crystal, space group, case, theory, remark, result, lab value
NaRhBr6, R-3, -, DFT-r2SCAN, "doubtful: the cells may be in different spin or electronic states, so their differences needn't come from the stated change", average DOS within approximately ±0.2 eV of the Fermi level 0.922 states/eV per atom, -
monoclinic MgTi₂N, "C2/m, monoclinic", constrained to the MgZr₂N lattice, WC, -, average DOS within approximately ±0.2 eV of the Fermi level 0.840 states/eV per atom; mean magnitude of the group velocity on the Fermi surface 2.474 10⁵ m/s, -
CaRhO3, Cmcm, -, OFR2, -, average DOS within approximately ±0.2 eV of the Fermi level 0.331 states/eV per atom; degree of spin polarisation around E_F -81.04 %; maximum local spin moment 0.565 Bohr magnetons, -
PtV2S2Se4, C2/m, -, vdW-DF3-opt1, -, average DOS within approximately ±0.2 eV of the Fermi level 0.253 states/eV per atom, -
Co2NiSn, P4/mmm, -, GAM, -, average DOS within approximately ±0.2 eV of the Fermi level 1.692 states/eV per atom; mean magnitude of the group velocity on the Fermi surface 1.829 10⁵ m/s; degree of spin polarisation around E_F -70.92 %; Hill shear modulus 52.71 GPa; aggregate Young's modulus Y (VRH) 139.9 GPa; stiffness matrix element C11 172.5 GPa, -
V3Cr3Sb2, R32, -, MGGAC, "doubtful: a missing or small moment may come from starting with too little spin, or none", average DOS within approximately ±0.2 eV of the Fermi level 0.769 states/eV per atom, -
orthorhombic Lu₂ZnGe₂, "Immm, orthorhombic", -, HSE12s+SOC, -, average DOS within approximately ±0.2 eV of the Fermi level 0.525 states/eV per atom, -
tetragonal MgMnFe₂N, "P4/mmm, tetragonal", -, OFR2, -, average DOS within approximately ±0.2 eV of the Fermi level 0.772 states/eV per atom; degree of spin polarisation around E_F -26.44 %; maximum local spin moment 1.530 Bohr magnetons, -
CuAu-type NiPt, -, -1.2% (100) biaxial strain, r²SCAN+SOC, -, average DOS within approximately ±0.2 eV of the Fermi level 0.997 states/eV per atom; maximum local spin moment 0.845 Bohr magnetons; maximum absolute local orbital moment 0.064 Bohr magnetons, "unstrained Ni0.5Pt0.5 (alloy, Fm-3m): ordered moment = 0.28 μB (for Ni, magnetic diffuse neutron scattering)"
hexagonal CdMoN₂, "P6₃mc, hexagonal", -1% [0001] uniaxial strain, DFT-r2SCAN, -, average DOS within approximately ±0.2 eV of the Fermi level 0.132 states/eV per atom; strain-induced change in total energy 1.529 meV per atom; uniaxial normal stress (compression negative) -4.155 GPa, -
tetragonal Rh₄Cu₂In₂BC, "I4/mmm, tetragonal", shear strain of +2.25% between the [110] and [001] directions, AM05, -, average DOS within approximately ±0.2 eV of the Fermi level 0.332 states/eV per atom, -
tetragonal Pd₅Ag₄, "I4/m, tetragonal", -, WC, -, average DOS within approximately ±0.2 eV of the Fermi level 0.632 states/eV per atom, -
Au5In, P4/mmm, -, DFT-HSE06, -, average DOS within approximately ±0.2 eV of the Fermi level 0.246 states/eV per atom; energy relative to the R32 phase 49.20 meV per atom, -
monoclinic HfTi₂Se₆, "C2/m, monoclinic", -, rev-vdW-DF2, -, average DOS within approximately ±0.2 eV of the Fermi level 0.267 states/eV per atom, -
trigonal WMo₂Si₂C₅, "P3m1, trigonal", -, MVS, -, average DOS within approximately ±0.2 eV of the Fermi level 0.492 states/eV per atom, -
tetragonal Hf₂Pt₂Co₂ZnGa, "P4̄m2, tetragonal", +1.5% [110] uniaxial strain, DFT-r2SCAN, -, average DOS within approximately ±0.2 eV of the Fermi level 0.232 states/eV per atom; degree of spin polarisation around E_F 94.08 %; maximum local spin moment 1.474 Bohr magnetons, -
FeSn, P6/mmm, -, PBEsol+SOC, -, average DOS within approximately ±0.2 eV of the Fermi level 0.899 states/eV per atom; maximum local spin moment 1.786 Bohr magnetons; maximum absolute local orbital moment 0.056 Bohr magnetons, "ordered moment = 1.55 μB (for Fe, 4.2 K)"
TaMoAsBi, Imm2, -, DFT-PBEsol, -, average DOS within approximately ±0.2 eV of the Fermi level 0.836 states/eV per atom; mean magnitude of the group velocity on the Fermi surface 3.326 10⁵ m/s, -
hexagonal LaIrZn, "P6̄2m, hexagonal", -, HLE17, -, average DOS within approximately ±0.2 eV of the Fermi level 0.567 states/eV per atom, -
La5SbBi4, I4/m, +2% uniaxial strain along [001], DFT-HSE06, -, average DOS within approximately ±0.2 eV of the Fermi level 0.072 states/eV per atom, -
hexagonal URhAl, "P6̄2m, hexagonal", +0.75% [0001] uniaxial strain, TM, -, average DOS within approximately ±0.2 eV of the Fermi level 1.220 states/eV per atom; degree of spin polarisation around E_F 42.38 %; maximum local spin moment 1.913 Bohr magnetons, "unstrained URhAl (ZrNiAl type, P-62m): ordered moment = 0.94 μB (for U, polarized neutron diffraction)"
monoclinic CdAsP, "C2, monoclinic", pressure: 0.5 GPa, SCAN+rVV10, -, average DOS within approximately ±0.2 eV of the Fermi level 0.274 states/eV per atom, -
tetragonal WSb₂, "I4/mcm, tetragonal", -, rev-vdW-DF2, -, average DOS within approximately ±0.2 eV of the Fermi level 0.738 states/eV per atom, -
trigonal CaS₂, "P3̄m1, trigonal", -, OFR2, -, average DOS within approximately ±0.2 eV of the Fermi level 1.166 states/eV per atom; mean magnitude of the group velocity on the Fermi surface 2.437 10⁵ m/s, -
monoclinic ZrW₂NbC₄, "C2/m, monoclinic", "(001) biaxial strain, ε_∥ = +2.4%, ε_⊥ = 0", mBEEF, -, average DOS within approximately ±0.2 eV of the Fermi level 0.275 states/eV per atom, -
orthorhombic Nb₂Mo₅Co, "Pmmm, orthorhombic", -, DFT-PBEsol, -, average DOS within approximately ±0.2 eV of the Fermi level 0.650 states/eV per atom; degree of spin polarisation around E_F -5.93 %; Hill shear modulus 100.2 GPa; aggregate Young's modulus Y (VRH) 264.7 GPa; maximum local spin moment 1.250 Bohr magnetons; Poisson's ratio from the Hill-averaged bulk and shear moduli 0.321, -
orthorhombic Co₂PdAl₄, "Imm2, orthorhombic", -, DFT-HSE06, -, average DOS within approximately ±0.2 eV of the Fermi level 0.331 states/eV per atom, -
UCoGa5, P4/mmm, -, DFT-r2SCAN, -, average DOS within approximately ±0.2 eV of the Fermi level 0.469 states/eV per atom, -
tetragonal VCu, "P4/mmm, tetragonal", -, HISS, -, average DOS within approximately ±0.2 eV of the Fermi level 0.561 states/eV per atom; mean magnitude of the group velocity on the Fermi surface 5.292 10⁵ m/s, -
Ni3S2, Cmcm, -, DFT-PBEsol, -, average DOS within approximately ±0.2 eV of the Fermi level 0.777 states/eV per atom, -
rock-salt TiC, Fm-3m, -, DFT (LDA), -, average DOS within approximately ±0.2 eV of the Fermi level 0.148 states/eV per atom, -
tetragonal Ir₅CoAl₄, "P4/mmm, tetragonal", "(001) biaxial strain, ε_∥ = +1%, ε_⊥ = 0", DFT-PBEsol, -, average DOS within approximately ±0.2 eV of the Fermi level 0.545 states/eV per atom; degree of spin polarisation around E_F -58.53 %; maximum local spin moment 1.982 Bohr magnetons; magnetocrystalline anisotropy K per atom (K > 0 for an easy axis) 0.324 meV per atom; MAE per unit volume (positive for easy-axis anisotropy) 3.844 MJ/m³; atomic orbital magnetic moment (most magnetic element) 0.026 Bohr magnetons, -